| formula | space group | system | theory | remark | result | measured |
|---|---|---|---|---|---|---|
| ZrBrCl | P2$_1$/m | - | HSE06+D3 | - | theoretical lowest direct bandgap 0.917 eV; directional harmonic mean hole mass ⟨1/m$_h$*⟩⁻¹ 0.916 m_e | - |
| KNaZnO$_2$ | C2/c | (001)-oriented surface, t$_{film}$ = 6.7 Å | DFT-LDA | - | theoretical lowest direct bandgap 1.596 eV | - |
| magnesium orthogermanate | Pbam | (010)-oriented surface, t$_{film}$ = 18.0 Å | HISS | - | theoretical lowest direct bandgap 6.198 eV | Mg2GeO4 (spinel, Fd-3m): optical gap 5.1 eV (film, spectroscopic ellipsometry) |
| AlSb | P42/mnm | (101) surface, 11.3 Å film | HSE06 hybrid DFT | - | theoretical lowest direct bandgap 1.816 eV | bulk AlSb (zincblende, F-43m): smallest direct gap 2.3 eV (295 K, critical point E0, electroreflectance) |
| ScSH | P$\bar{6}$m2 | (11$\bar{2}$0)-oriented surface, t$_{film}$ = 5.2 Å | DFT-LDA | - | theoretical lowest direct bandgap 0.816 eV | - |
| B$_5$As$_3$Sb$_2$ | C2 | - | HISS | - | theoretical lowest direct bandgap 2.805 eV; directional harmonic mean hole mass ⟨1/m$_h$*⟩⁻¹ 0.225 m_e | - |
| InSbO$_3$ | R3m | (11$\bar{2}$0)-oriented surface, t$_{film}$ = 5.9 Å | HSE06 hybrid DFT | doubtful: the cells may differ in a second way, such as a distortion that only some of them made, so their differences needn't come from the stated change | theoretical lowest direct bandgap 4.298 eV | - |
| Al$_5$P$_2$Sb$_3$ | R3m | (11$\bar{2}$0)-oriented surface, t$_{film}$ = 4.2 Å | HSE03 | - | theoretical lowest direct bandgap 2.292 eV | - |
| MgHg$_2$Se$_3$ | Imm2 | (100)-oriented surface, t$_{film}$ = 4.3 Å | HSE06 hybrid DFT | - | theoretical lowest direct bandgap 2.463 eV | - |
| SrO | P63/mmc | (10-11) surface, 14.9 Å film | N12-SX | - | theoretical lowest direct bandgap 3.219 eV | SrO (Fm-3m): smallest direct gap 5.79 eV (at X, at an unstated temperature, by optical measurements, on a single crystal) |
| yttrium(III) telluride | Fddd | (010)-oriented surface, t$_{film}$ = 12.1 Å | HISS | - | theoretical lowest direct bandgap 1.785 eV | - |
| AgGaP$_2$Se$_6$ | P$\bar{3}$1c | - | HSE06+D3 | - | theoretical lowest direct bandgap 1.560 eV | AgGaP2Se6 (α, orthorhombic, Pbca): band gap 2.6 eV |
| LaHS2 | P21/m | - | HSEsol | - | theoretical lowest direct bandgap 3.158 eV | - |
| Ga$_3$Al$_2$NP$_4$ | Cm | (010)-oriented surface, t$_{film}$ = 3.7 Å | r2SCAN meta-GGA | - | theoretical lowest direct bandgap 2.659 eV | - |
| AlB3N2P2 | Cm | sheet, 2 layers | HSE12 | - | theoretical lowest direct bandgap 3.391 eV | - |
| ZrRhAs | F$\bar{4}$3m | - | HSE06 hybrid DFT | - | theoretical lowest direct bandgap 2.013 eV | - |
| platinum diselenide | R$\bar{3}$m | isolated sheet, 2 monolayers | HSE06 hybrid DFT | - | theoretical lowest direct bandgap 1.771 eV | - |
| arsenic selenide | C2/m | isolated sheet, 1-layer-thick film | r²SCAN+D3(BJ) | - | theoretical lowest direct bandgap 1.053 eV | bulk As2Se3 (phase not stated): smallest direct gap 2.0 eV (single crystal, 300 K, optical absorption) |
| SrZn$_2$F$_6$ | P$\bar{3}$1m | (11$\bar{2}$0)-oriented surface, t$_{film}$ = 5.3 Å | HISS | - | theoretical lowest direct bandgap 7.998 eV | - |
| CdHgTe$_2$ | - | (001)-oriented slab, thickness ≈ 12 Å, indices referred to the ordered cell | HSE06 hybrid DFT | - | theoretical lowest direct bandgap 1.508 eV | - |
| Sr2HfS4 | Pbam | (100) surface, 10.9 Å film | HSE06 hybrid DFT | - | theoretical lowest direct bandgap 2.349 eV | - |
| ScInS$_2$ | - | (11$\bar{2}$0)-oriented slab, thickness: approx. 7 Å, indexing: ordered cell, substitution: O for outermost S | HSE06 hybrid DFT | - | theoretical lowest direct bandgap 2.135 eV | - |
| RbBaBr$_3$ | Pmmn | - | HSE06 hybrid DFT | - | theoretical lowest direct bandgap 5.285 eV | - |
| SrPtO3 | Cmcm | (110) surface, 9.2 Å film | HSE06 hybrid DFT | - | theoretical lowest direct bandgap 1.737 eV | - |
| AuAlS$_2$ | P2/c | (110)-oriented surface, t$_{film}$ = 12.6 Å | optPBE-vdW | - | theoretical lowest direct bandgap 1.293 eV | - |
| Cd$_3$Hg$_2$Se$_2$Te$_3$ | Cm | (010)-oriented surface, t$_{film}$ = 9.0 Å | HSEsol | - | theoretical lowest direct bandgap 1.688 eV | - |
| CdZn$_3$S$_3$Se | Cm | (010)-oriented surface, t$_{film}$ = 7.8 Å | HSE06 hybrid DFT | - | theoretical lowest direct bandgap 3.325 eV | - |
| SrSn$_2$Te$_3$ | P$\bar{3}$m1 | (11$\bar{2}$0)-oriented surface, t$_{film}$ = 11.3 Å | HISS | - | theoretical lowest direct bandgap 0.904 eV | - |
| CaFAt | P4/nmm | isolated sheet, 3 monolayers | r²SCAN+D3(BJ) | - | theoretical lowest direct bandgap 4.007 eV | - |
| InSiTe3 | P-31m | sheet, 1 layer | HSE12s | - | theoretical lowest direct bandgap 1.511 eV | - |
| Cd3SSeTe | Imm2 | (100) surface, 6.5 Å film | WC | - | theoretical lowest direct bandgap 1.206 eV | - |
| rock-salt silver chloride | Fm$\bar{3}$m | (001)-oriented surface, t$_{film}$ = 8.2 Å | PBE0@PBE | - | theoretical lowest direct bandgap 4.880 eV | bulk AgCl (Fm-3m): smallest direct gap 5.1 eV (roughly, at an unstated temperature, from the absorption edge) |